PBE0@PBE run on (11-20) GaAlN2 surface [R3m], film 6.3 angstroms in thickness finished: calculated smallest direct gap = 4.108 eV
DFT-LDA run on B1 lanthanum monoselenide finished: density of states within about 0.4 eV of the Fermi level = 0.579 states/eV per atom
HSE06@PBE run on Ga2AlSb3 [Imm2], (100) surface, 8.8 Å film finished: calculated band gap = 1.24 eV
PBE+D3(BJ) run on W3S4Se2 [Cm], two-dimensional (2D) nanosheet, 3L finished: calculated band gap = 0.79 eV
optB88-vdW run on (110) 3C-carborundum surface, H-terminated 6.2 Å slab finished: calculated smallest direct gap = 2.641 eV [experiment: bulk SiC (3C, F-43m): smallest direct gap 6.0 eV (298 K)]
GGA-PBE run on tritantalum pentanitride (Ta3N5) [Cmcm], (001)-oriented surface, film 10.3 angstroms in thickness finished: calculated band gap = 1.22 eV
SevenNet-0 (machine-learned potential) run on ZnCdAl4O8 [F-43m] finished: transverse speed of sound in a polycrystal = 3.765 km/s, elastic Debye temperature = 577.6 K
PBE+D3(BJ) run on t-elemental selenium, Te_Se, 1 of 27 replaced finished: substitution energy = 0.03 eV
GGA-PBE run on Sc4InN5 [C2/m], C substituting for N (next to 1 In and 5 Sc), 1 in 15 finished: lattice constant a = 10.69 Å, lattice constant b = 3.243 Å, lattice constant c = 7.917 Å, mean distance from the doped site to its 6 nearest neighbours = 2.294 Å, change in volume per atom = 0.767 %
r2SCAN meta-GGA run on Zr2SO3 [Pmn21] finished: mean electron effective mass = 0.52 electron masses
rev-vdW-DF2 run on PtTe [R-3m], neutral O_i, platinum-rich, 28 atoms/cell finished: formation energy = -0.48 eV
GGA-PBEsol run on aluminum monophosphide (AlP) [Imm2], As_P, -1% (110) epitaxial strain, dopant fraction 1/16 finished: substitution energy = 0.37 eV
optB88-vdW run on TaMoS4, neutral Ta vacancy in a sheet, 36-atom cell finished: work function = 6.06 eV
r2SCAN meta-GGA run on (110) chalcopyrite magnesium silicon arsenide surface, film 10.5 angstroms in thickness finished: ionization potential = 5.42 eV
r²SCAN+D3(BJ) run on MgZnCl4 [P-4m2] finished: lattice constant a = 3.758 Å, lattice constant c = 10.42 Å
r2SCAN meta-GGA run on (010) ZrTiSi2 surface [Pmc21], film 10.3 angstroms in thickness (remark: doubtful: it includes the strain energy of another functional's geometry) finished: surface energy = 2.37 J/m²
AM05 run on Hg2SSe [P3m1], Bi_S (site 1 of 2), 1 of 8 replaced (remark: doubtful: the moment doesn't fit the electron count, so bands are partly filled on this k-mesh) finished: calculated gap between filled and empty levels = 0.000 eV
r2SCAN meta-GGA run on (11-20) Ga2NP surface [P3m1], film 7.0 angstroms in thickness finished: ionization potential = 5.52 eV
revPBE+D3(BJ) run on (0001) ilmenite-type magnesium metastannate surface [R-3], film 18.8 angstroms in thickness finished: electron affinity = 3.34 eV
GGA-PBEsol run on sodium tetrahydridogallate (NaGaH4) [Cmcm], Mg_Na, 1 of 6 replaced finished: lattice constant a = 6.819 Å, lattice constant b = 6.291 Å, lattice constant c = 6.974 Å
PET-OMat-S (machine-learned potential) run on GeSi5N8 [Pm] finished: volume = 10.9 Å³ per atom
GGA-PBE run on (100) YSc4N5 surface [C2/m], film 18.8 angstroms in thickness finished: calculated band gap = 0.30 eV
DFT-LDA run on selenium monosulfide (SeS) [C2] finished: calculated band gap = 0.65 eV
SevenNet-l3i5 (machine-learned potential) run on (110) MoNiSi surface [F-43m], film 4.0 angstroms in thickness finished: surface energy = 1.94 J/m²
GGA-PBE run on (100) In2S2Se surface [C2], film 19.8 angstroms in thickness finished: mean distance to the nearest neighbour = 2.579 Å, distance between the film's outermost nuclei = 18.31 Å, shortest distance between two atoms = 2.502 Å
GGA-PBEsol run on Co2FeAl [Fm-3m], (110) surface, 4.0 Å film finished: work function = 4.78 eV
SevenNet-l3i5 (machine-learned potential) run on TiW [Cmmm] finished: volume = 16.2 Å³ per atom
r2SCAN meta-GGA run on (11-20) Hg2SeTe surface [P3m1], film 9.1 angstroms in thickness finished: ionization potential = 5.53 eV
HSE06@PBE run on SnGePCl [Pmn21], two-dimensional (2D) nanosheet, 2L finished: electron affinity = 4.38 eV
LAK run on cubic strontium titanium trioxide finished: mean electron effective mass = 0.63 electron masses [experiment: electron mass 1.8 mₑ (roughly, a density-of-states mass, at light doping, below 9 K, from the electronic specific heat, on Nb-doped single crystals)]
PET-OMAD-S (machine-learned potential) run on Pt3Rh [Pm-3m] finished: energy of mixing from Rh and Pt in the Fm-3m structure = -16.82 meV/atom
SCAN run on tiemannite (mercury(II) selenide), (110)-oriented surface, film 17.4 angstroms in thickness finished: ionization potential = 5.43 eV [experiment: HgSe (F-43m): ionisation energy 5.8 eV (photoelectric threshold)]